Simulation summary

rhombohedral BaBiO3 [R-3], +0.75% biaxial strain in the (11-20) plane
functional: GGA-PBEsol
average volume per atom: 16.4 Å³/atom
experiment: unstrained BaBiO3 (R-3): volume 16.58 Å³/atom (diffraction)